With DFT-PBE, we obtain for Mg substituting for Al in InGa2AlO6 in R3 (1 in 4) a lattice constant a of 5.160 Å, a lattice constant c of 13.79 Å, a mean distance from the doped site to its 6 nearest neighbours of 2.098 Å and a change in volume per atom of 1.650 %. Calculations on Ga3NPAs in Cm with MACE-MPA-0 (machine-learned potential) yield a shear modulus (Hill average) of 36.56 GPa, a Young's modulus (Hill average) of 93.25 GPa, a Poisson's ratio (Hill average) of 0.275, a Vickers hardness (empirical estimate) of 5.521 GPa, a longitudinal speed of sound in a polycrystal of 4.874 km/s and a transverse speed of sound in a polycrystal of 2.714 km/s. With DFT (r2SCAN), we obtain for Au2AgSn in Fm-3m a lattice constant a of 6.760 Å, a density of 13.34 g/cm³, a mean distance to the nearest neighbour of 2.927 Å and a mean distance from Au to its 8 nearest neighbours of 2.927 Å. Calculations on P substituting for S in Hf2SSeTe2 in Cm (1 in 6) with PBE+D3(BJ) yield a lattice constant a of 14.18 Å, a lattice constant b of 3.734 Å, a lattice constant c of 6.539 Å, a mean distance from the doped site to its 3 nearest neighbours of 2.522 Å and a change in volume per atom of -0.365 %. With LAK, we obtain for In substituting for Ga in GaAlO3 in R3c (1 in 8) a computed widest gap near the Fermi level of 4.724 eV and a computed gap between filled and empty levels of 4.724 eV. When GaAlO3 (alloy, R-3c) is measured, the band gap is 6.45 eV (film, XPS energy-loss onset). With PBEsol+D3, we obtain for In4Te2SeS in Cm (remark: doubtful: it includes the strain energy of another functional's geometry) a formation energy of -0.38 eV/atom. Calculations on a neutral Sb-on-Ga antisite (next to 3 As and 1 Sb) in CuPt-ordered Ga2AsSb in R3m (28-atom cell) with PBE+D3(BJ) yield a density of states within about 0.4 eV of the Fermi level of 0.097 states/eV per atom. With DFT-PBEsol, we obtain for a TiWO5(100) slab in Pmn21 (3.8 Å thick) a surface energy of 0.48 J/m2. With DFT-PBEsol, we obtain for Sn3GeO8 in C222 a mean electronic relative permittivity of 4.215 and a long-wavelength refractive index (mean over directions) of 2.053. Calculations on Ti4CN3 in P4/mmm with DFT-PBE yield a volume of 9.7 Å³/atom. Calculations on As substituting for S (site 4 of 4) in KCrP2S7 in C2 (7.14% As) with DFT-PBE yield a net spin moment of the cell of 5 μB and a largest spin moment on one atom of 2.590 μB. With DFT-PBEsol, we obtain for a HfWN2(11-20) slab in P-6m2 (4.4 Å thick) a mean distance to the nearest neighbour of 2.084 Å, a distance between the film's outermost nuclei of 2.957 Å and a shortest distance between two atoms of 2.010 Å. With hybrid DFT (HSE06), we obtain for a thin (001)-oriented layer of KI (ca. 10 Å thick, outermost potassium exchanged for cesium) an electron affinity of 0.93 eV. With DFT (LDA), we obtain for a (111) slab of purple plague (AuAl2) in Fm-3m (10.4 Å thick) a density of states within about 0.2 eV of the Fermi level of 0.550 states/eV per atom. With DFT-PBEsol, we obtain for a ZrPtGe(110) slab in F-43m (8.7 Å thick) an electron affinity of 3.95 eV. Calculations on the (100) surface of TaP2 in C2/m (3.9 Å film) with DFT-PBEsol yield a surface energy of 2.50 J/m2. With SCAN, we obtain for an InGaAlN3(001) slab in P21 (14.6 Å thick) (remark: doubtful: it includes the strain energy of another functional's geometry) a surface energy of 2.19 J/m2. With DFT-PBE, we obtain for a neutral vacant S site (site 2 of 5) in Hf2TaS5Se in P3m1 (36-atom simulation cell) a density of states within about 0.4 eV of the Fermi level of 0.368 states/eV per atom. With DFT (r2SCAN), we obtain for a substitutional Li impurity at the Ga site in A15 Mo3Ga (site fraction 1/8) a substitution energy of 1.88 eV. Calculations on a rocksalt InN(001) slab (9.4 Å thick) with PW91 (remark: doubtful: it includes the strain energy of another functional's geometry) yield a surface energy of 0.74 J/m2. With DFT-PBEsol, we obtain for neutral antisite Pb on the Se sublattice in Pb2SeTe in P-1 (32-atom simulation cell) a mean outward shift of the defect site's first shell of neighbours of 0.066 Å and a largest shift of a host atom of 0.149 Å. Calculations on Mg2Cd2S2TeSe in Pm with hybrid DFT (HSE06) yield a computed band gap of 1.82 eV. With DFT (r2SCAN), we obtain for neutral antisite Co on the Ce sublattice in CeCo2Si2 in I4/mmm (25-atom simulation cell) a density of states within about 0.4 eV of the Fermi level of 0.976 states/eV per atom. Calculations on a neutral vacant Si site in NiSi in Pmmn (32-site supercell, μ_Ni at the Ni-rich limit) with DFT (r2SCAN) yield a formation energy of 0.27 eV. With HSE06@PBE, we obtain for the (0001) surface of α-quartz GeO2 in P3221 (7.6 Å film) a computed smallest direct gap of 4.605 eV. As measured, bulk GeO2 (hexagonal, quartz type, P3121) has a band gap of 6.6 eV. Calculations on 3R-MoS2 with DFT-PBEsol yield a computed band gap of 0.71 eV. With DFT-PBEsol, we obtain for ScInAl2O6 in Cm a mean distance from In to its 6 nearest neighbours of 2.168 Å and a mean distance from Sc to its 6 nearest neighbours of 2.123 Å. Calculations on WMo3S8 in Pmm2 with PBE+D3(BJ) yield a computed widest gap near the Fermi level of 0.776 eV and a computed gap between filled and empty levels of 0.776 eV. Calculations on the (11-20) surface of Mg2Cd3Te5 in R3m (6.9 Å film) with DFT-PBEsol yield a computed band gap of 1.82 eV. Experiment gives Cd0.6Mg0.4Te (alloy, F-43m) a band gap of 2.35 eV (film, 5 K). With DFT-PBEsol, we obtain for Se substituting for I (3-fold site) in orthorhombic BaI2 in Pnma (12.5% Se) a net spin moment of the cell of 1 μB and a largest spin moment on one atom of 0.569 μB. With vdW-DF-cx, we obtain for TaPO5 in P4/nmm a computed band gap of 3.64 eV. Calculations on W2Mo2Ge3Si5 in Pm with DFT (r2SCAN) yield a lattice constant a of 4.592 Å, a lattice constant b of 4.599 Å and a lattice constant c of 7.968 Å.